Formula	Space group	Case	Theory	Modulus of elasticity in shear [GPa]	Modulus of elasticity in tension [GPa]	measured
MoBa3O6	P21/c, no. 14	-	DFT-r2SCAN	31	84	-
RhLi3H4	Cmcm, no. 63	-	DFT-r2SCAN	26	65	-
CuAsSe	Pbcn	-	DFT-r2SCAN	29	75.3	-
Mo5B6	Cmmm	-	DFT-r2SCAN	204	505	-
Tl2Te3	C2/c, no. 15	-	DFT-r2SCAN	9	23	-
VMnO3-II	-	-	r²SCAN+U	97	250	-
Pt8Ti	I4/mmm, no. 139	-	DFT-r2SCAN	91	245	-
Al8Fe4Nd	I4/mmm, no. 139	-	DFT-r2SCAN	84	201	-
Al3C	R-3m, no. 166	-	DFT-r2SCAN	72	180	-
Zr7Ir3	P63mc	-	DFT-r2SCAN	37	100	-
ZrSe2S	P21/m, no. 11	-	r²SCAN+rVV10	23	59	-
Zn5Rh6Cr	Cmmm, no. 65	-	DFT-r2SCAN	84	220	-
ScLaGe	I4/mmm, no. 139	without spin polarization	DFT-r2SCAN	27.7	72.4	-
Sr2HCl2F	P4/nmm, no. 129	-	DFT-r2SCAN	27	68	-
Ti2TbN	Cmmm, no. 65	-	DFT-r2SCAN	58	147	-
MnVO4	Cmcm	-	r²SCAN+U	41	109	-
Ba3Sc2O6	I4/mmm	-	DFT-r2SCAN	49	126	-
Y2O3	R-3c	-	DFT-r2SCAN	67	174	Y2O3 (Ia-3): shear modulus 65.9 GPa (ceramic, dynamic elastic sphere resonance), Young's modulus 173 GPa
Pr3Co3Ga	Cmcm	-	DFT-r2SCAN	18	48	-
Tutton salt Cs2Mg(SO4)2·6H2O	-	-	r²SCAN+U+rVV10	10	26	-
VBa2O4	P21/c, no. 14	-	r²SCAN+U	33	85	-
Tc2WZr	Fm-3m, no. 225	-	DFT-r2SCAN	119	309	-
SrCu3Mn4O12	Im-3	-	r²SCAN+U	131	328	-
FeYSi3	I4mm, no. 107	-	DFT-r2SCAN	72	183	-